Simulation summary

| Formula | Space group | Case | Method | Cell volume per atom [Å^3/atom] | experiment |
|---|---|---|---|---|---|
| Zr3Co2Cu | P4/mmm | (001) in-plane biaxial strain of -0.5% | r²SCAN | 16.2 | - |
| PbSnS2 | Amm2 | (001) in-plane biaxial strain of +1% | rVV10 | 26.5 | - |
| eta-AuSn4 | Ccce | - | r²SCAN | 25.5 | AuSn4 (Aea2): volume 24.84 Å³/atom (diffraction) |
| NbMoW2Ru4Co8 | I4mm | - | MACE-MPA-0 (machine-learned potential) | 12.8 | - |
| InGaAl3P5 | R3m | (0001) in-plane biaxial strain of +2.4% | GGA-PBEsol | 22.1 | - |
| Hf2CoCu3Al2 | P3m1 | uniaxially strained by +0.8% along [11-20] | HSE | 15.0 | - |
| LaMnNP | P4/nmm | alternating spin-up and spin-down (110) planes | GGA-PBEsol | 14.4 | - |
| Sr3LiPd3 | Cmcm | - | HSE12s | 25.9 | - |